Calculated properties

## Pt5Au intermetallic (space group P4/mmm), at 15 GPa
r²SCAN results
unit-cell parameter a: 2.762 angstrom
unit cell dimension c: 11.67 angstrom
mass per unit volume: 21.87 g/cm3
average nearest-neighbor distance: 2.735 angstrom
shortest center-to-vertex distance in the Pt coordination polyhedron: 2.727 angstrom
longest Pt bond length in the first coordination shell: 2.809 angstrom

## CdMgSTe (space group Pmm2), -1.5% biaxial strain in the (100) plane
r²SCAN results
remark: doubtful: a label or description may not fit the structure that was computed
unit-cell parameter a: 4.286 angstrom
unit-cell edge length b: 4.438 angstrom
out-of-plane strain ε_⊥ for the (100) orientation: 1.467 %

## ordered CuIn0.5Al0.5Se2 (space group I-4), +1.5% biaxial strain in the (001) plane
HSE06 results
unit-cell parameter a: 5.820 angstrom
unit cell dimension c: 11.17 angstrom
mass per unit volume: 5.134 g/cm3
average nearest-neighbor distance: 2.452 angstrom
shortest center-to-vertex distance in the In coordination polyhedron: 2.605 angstrom
longest In bond length in the first coordination shell: 2.605 angstrom

## ordered Mg0.5Zn0.5Pd (space group Cmmm)
r²SCAN results
unit-cell parameter a: 5.894 angstrom
unit-cell edge length b: 6.654 angstrom
unit cell dimension c: 2.989 angstrom
mass per unit volume: 8.570 g/cm3
average nearest-neighbor distance: 2.678 angstrom

## Co3Si2 (space group R-3m)
r²SCAN results
unit-cell parameter a: 4.823 angstrom
unit cell dimension c: 17.43 angstrom
mass per unit volume: 6.611 g/cm3
average nearest-neighbor distance: 2.308 angstrom

## hexagonal FeGe (space group P6/mmm), -1.2% uniaxial strain along [1-100]
r²SCAN results
unit-cell parameter a: 4.947 angstrom
unit cell dimension c: 4.116 angstrom
mass per unit volume: 7.280 g/cm3
average nearest-neighbor distance: 2.484 angstrom
shortest center-to-vertex distance in the Fe coordination polyhedron: 2.473 angstrom
longest Fe bond length in the first coordination shell: 2.510 angstrom
observed: unstrained FeGe (hexagonal B35 (CoSn type), P6/mmm): a = 5.002, c = 4.055 Å

## TiV4W intermetallic (space group F-43m)
r²SCAN results
unit-cell parameter a: 6.999 angstrom
mass per unit volume: 8.437 g/cm3
average nearest-neighbor distance: 2.613 angstrom

## η-AuSn4 (space group Ccce)
r²SCAN results
unit-cell parameter a: 6.490 angstrom
unit-cell edge length b: 12.03 angstrom
unit cell dimension c: 6.534 angstrom
mass per unit volume: 8.748 g/cm3
average nearest-neighbor distance: 2.891 angstrom
observed: a = 6.547, b = 11.757, c = 6.496 Å (X-ray diffraction, on the paper's own axes); AuSn4 (η, PtSn4 type, Aea2): density = 9.2 g/cm³

## ordered LiBeP0.5As0.5 (space group P4mm)
r²SCAN results
unit-cell parameter a: 3.673 angstrom
unit cell dimension c: 6.095 angstrom
mass per unit volume: 2.782 g/cm3
average nearest-neighbor distance: 2.374 angstrom

## ordered Mg0.2Hg0.6Zn0.2Te (space group R3m), at 6 GPa
r²SCAN results
unit-cell parameter a: 4.387 angstrom
unit cell dimension c: 54.28 angstrom
mass per unit volume: 7.321 g/cm3
average nearest-neighbor distance: 2.676 angstrom
shortest center-to-vertex distance in the Zn coordination polyhedron: 2.582 angstrom
longest Zn bond length in the first coordination shell: 2.628 angstrom

## Ag2HgBr2I2 (space group P1)
HSE06 results
unit-cell parameter a: 6.222 angstrom
unit-cell edge length b: 6.380 angstrom
unit cell dimension c: 7.741 angstrom
mass per unit volume: 5.366 g/cm3
average nearest-neighbor distance: 2.731 angstrom

## ilmenite-type nickel titanate, -1% uniaxial strain along [0001]
HSE06 results
remark: not the ground state
unit-cell parameter a: 5.034 angstrom
unit cell dimension c: 13.65 angstrom
mass per unit volume: 5.141 g/cm3
average nearest-neighbor distance: 1.896 angstrom
shortest center-to-vertex distance in the Ti coordination polyhedron: 1.858 angstrom
longest Ti bond length in the first coordination shell: 2.084 angstrom
observed: unstrained NiTiO3 (hexagonal, R-3): density = 5 g/cm³ (298 K); unstrained NiTiO3 (ilmenite, R-3): a = 5.031, c = 13.788 Å (298 K)

## K2ScSbTe3S (space group Pm), -2.4% uniaxial strain along [001]
r²SCAN results
unit-cell parameter a: 7.652 angstrom
unit-cell edge length b: 4.246 angstrom
unit cell dimension c: 8.125 angstrom
mass per unit volume: 4.323 g/cm3
average nearest-neighbor distance: 2.934 angstrom
shortest center-to-vertex distance in the Sb coordination polyhedron: 2.893 angstrom

## CaPd2SiAs (space group Fmm2)
r²SCAN results
remark: doubtful: the k-mesh, or the interpolation on it, may be too coarse
unit-cell parameter a: 5.921 angstrom
unit-cell edge length b: 5.951 angstrom

## Ta5W intermetallic (space group C2/m)
r²SCAN results
unit-cell parameter a: 10.39 angstrom
unit-cell edge length b: 3.262 angstrom
unit cell dimension c: 6.584 angstrom
mass per unit volume: 17.07 g/cm3
average nearest-neighbor distance: 2.800 angstrom
conventional-cell β: 108.4 degrees

## MgCu2SiTe3Se (space group Cm)
r²SCAN results
unit-cell parameter a: 8.515 angstrom
unit-cell edge length b: 8.529 angstrom
unit cell dimension c: 7.133 angstrom
mass per unit volume: 5.075 g/cm3
average nearest-neighbor distance: 2.471 angstrom
conventional-cell β: 125.9 degrees

## WRu2Ni intermetallic (space group P4/mmm), +1% uniaxial strain along [001]
r²SCAN results
unit-cell parameter a: 3.806 angstrom
unit cell dimension c: 3.680 angstrom
mass per unit volume: 13.85 g/cm3
average nearest-neighbor distance: 2.647 angstrom
shortest center-to-vertex distance in the Ru coordination polyhedron: 2.647 angstrom
longest Ru bond length in the first coordination shell: 2.691 angstrom

## ordered Cd0.75Zn0.25Se0.25Te0.75 (space group R3m)
HSE06 results
unit-cell parameter a: 4.489 angstrom
unit cell dimension c: 44.11 angstrom
mass per unit volume: 5.593 g/cm3
average nearest-neighbor distance: 2.697 angstrom
shortest center-to-vertex distance in the Cd coordination polyhedron: 2.711 angstrom
longest Cd bond length in the first coordination shell: 2.836 angstrom

## BeCdO2 (space group I-42d), at 3 GPa
r²SCAN results
unit-cell parameter a: 4.641 angstrom
unit cell dimension c: 7.540 angstrom
mass per unit volume: 6.276 g/cm3
average nearest-neighbor distance: 1.788 angstrom
shortest center-to-vertex distance in the O coordination polyhedron: 1.649 angstrom
longest O bond length in the first coordination shell: 1.649 angstrom

## CaRh2TlSn intermetallic (space group I4mm), at 5 GPa
r²SCAN results
unit-cell parameter a: 4.302 angstrom
unit cell dimension c: 11.33 angstrom
mass per unit volume: 9.010 g/cm3
average nearest-neighbor distance: 2.715 angstrom
average nearest-neighbor distance at the 4-coordinate Sn site: 2.529 angstrom

## ordered InAs0.8Sb0.2 (space group I-4)
r²SCAN results
unit-cell parameter a: 9.795 angstrom
unit cell dimension c: 6.199 angstrom
mass per unit volume: 5.559 g/cm3
average nearest-neighbor distance: 2.664 angstrom

## ordered Cd0.6Hg0.4S0.2Te0.8 (space group R3m)
r²SCAN results
unit-cell parameter a: 4.550 angstrom
unit cell dimension c: 55.68 angstrom
mass per unit volume: 6.393 g/cm3
average nearest-neighbor distance: 2.755 angstrom

## B2NP (space group Pmn21)
r²SCAN results
unit-cell parameter a: 2.880 angstrom
unit-cell edge length b: 5.065 angstrom
unit cell dimension c: 4.743 angstrom
mass per unit volume: 3.197 g/cm3
average nearest-neighbor distance: 1.682 angstrom

## NaLiSrBr4 (space group Cm), at 1 GPa
HSE06 results
unit-cell parameter a: 14.91 angstrom
unit-cell edge length b: 4.472 angstrom
unit cell dimension c: 6.742 angstrom
mass per unit volume: 3.428 g/cm3
average nearest-neighbor distance: 2.680 angstrom
shortest center-to-vertex distance in the Na coordination polyhedron: 2.754 angstrom